Crystal & Space group & System & observed & Theory & Remark & Result \\
\hline
ramsdellite titanium(IV) oxide & - & - & TiO2 (phase not stated): formation enthalpy -944.7 kJ/mol (298 K) & r²SCAN & - & formation energy per atom -3.27 eV per atom \\
rhombohedral BaPt$_3$ & R$\bar{3}$m, rhombohedral & - & - & r²SCAN & - & total magnetic moment per atom 0.00 μ_B/atom \\
tetragonal SrGe$_2$As$_2$ & P4$_2$mc, tetragonal & temperature: 300, bands: hse06, carriers: holes, doping: 19 & - & perturbation theory (r²SCAN) & - & high-frequency dielectric constant used as input to AMSET 12.1 \\
rhombohedral Ba$_4$Pt$_{11}$In (0001) surface & R$\bar{3}$m, rhombohedral & - & - & r²SCAN & - & specific surface energy 0.76 J/m^2 \\
orthorhombic barium monouranate & Pbcm, orthorhombic & temperature: 600 & - & r²SCAN+U & - & c-axis lattice thermal conductivity at 600 K from the Boltzmann transport equation with r2SCAN+U 1.85 W m⁻¹ K⁻¹ \\
cubic Ca$_6$Sn$_2$NH & Fm$\bar{3}$m, cubic & - & - & r²SCAN & - & mean atomic volume 23.6 Å^3/atom \\
monoclinic Ca$_2$WRe$_2$O$_{12}$ & C2/c, monoclinic & - & - & r²SCAN & - & mean atomic volume 14.3 Å^3/atom \\
wurtzite ZnO & P63mc & temperature: 300 & thermal conductivity 0.54 W/(cm K) (wurtzite, approximate value) & Boltzmann equation in the hybrid HSE06 & - & average lattice thermal conductivity at room temperature from the Boltzmann transport equation (HSE06) 56.81 W m⁻¹ K⁻¹; phonon thermal conductivity κ$_{ph}$ in the direction where it is lowest, from the Boltzmann equation with HSE06 at room temperature 55.79 W m⁻¹ K⁻¹; κ$_L$ anisotropy (max/min) at room temperature from the HSE06 phonon BTE 1.05; avg. phonon linewidth/frequency (300 K, BTE, HSE06) 0.90 %; relative coherence contribution to the lattice thermal conductivity at room temperature (BTE, HSE06) 0.16 % \\
Bi$_{2}$Zn$_{2}$Cs & I4/mmm, tetragonal & - & - & r²SCAN & - & total magnetic moment per atom 0.00 μ_B/atom \\
coesite (silicon(IV) oxide) & - & - & SiO2 (P3221): thermal conductivity 6.21 W/(m K) (in the basal plane, 300 K, TPRC recommended value from measurements); SiO2 (quartz, P3121): thermal conductivity 10 W/(m K) (single crystal, along c, 300 K) & r²SCAN & - & lattice thermal conductivity along the a axis at room temperature from the Boltzmann transport equation with r2SCAN 9.39 W m⁻¹ K⁻¹; phonon thermal conductivity along b at room temperature from r²SCAN Boltzmann transport calculations 6.96 W m⁻¹ K⁻¹; c-axis phonon thermal conductivity κ$_{ph}$ at room temperature (Boltzmann transport equation, r²SCAN meta-GGA) 9.23 W m⁻¹ K⁻¹; phonon mean free path at which the normalized cumulative κ$_L$ reaches 0.5 (BTE with r2SCAN, T = 300 K) 46.2 nm; average lattice thermal conductivity κ$_L$ at room temperature without isotope scattering (Boltzmann transport equation, r2SCAN) 9.06 W m⁻¹ K⁻¹; four-phonon contribution to the total scattering rate of heat-carrying phonons at room temperature (BTE, r2SCAN) 15.0 % \\
cubic FePt$_{12}$O$_{16}$ & Fm$\bar{3}$, cubic & - & - & r²SCAN+U & the magnetic order is undecided & site magnetic moment (max.) 4.02 μB; magnetization 0.16 T; Fermi-level spin polarization magnitude 5 %; magnetic energy difference ΔE = E$_{other}$ − E$_{FM}$ (lowest-energy other order) 0.0 meV per magnetic atom \\
rhombohedral PtIrTe$_2$ & R3m, rhombohedral & - & - & r²SCAN+D4 & - & density 11.66 g/cm³; decomposition energy (negative if stable) 189 meV atom⁻¹; D(E$_F$) 0.54 per eV per atom \\
rhombohedral NiMn(BO$_3$)$_2$ & R$\bar{3}$, rhombohedral & - & - & Slack's formula on r²SCAN+U's elastic constants & - & lattice thermal conductivity at room temperature from the Slack model 23.0 W m⁻¹ K⁻¹ \\
cubic Th$_3$Ni$_4$In$_{13}$ & Pm$\bar{3}$n, cubic & - & - & r²SCAN & - & calculated band-gap energy 0.00 eV \\
orthorhombic Au$_2$Be$_3$ & Cmcm, orthorhombic & wavelength: 633, thickness: 10 & - & r²SCAN & - & ratio of the second-largest to the largest principal plasma energy 0.92; reflectivity at 633 nm 71 %; −Re(ε)/Im(ε) at a wavelength of 633 nm 1.27; CIE L* 85; a* value -1; CIELAB yellow-blue coordinate b* 15 \\
tetragonal Co$_6$AlGe & P4/mmm, tetragonal & - & - & r²SCAN+DMFT at 600 K with a fixed double counting & - & daylight transmittance of a 10 nm film of the metal from dynamical mean-field theory 27 %; paramagnetic gap from the DMFT optics calculation 0.0 eV; optical spectral weight ratio SW_DMFT/SW_band (0.5 eV cutoff) 82 %; absorption coefficient at a wavelength of 5000 nm from dynamical mean-field theory 25.7 per μm; R(5000 nm) from DMFT 83 %; solar absorptance α$_s$ of a planar surface (DMFT) 40 % \\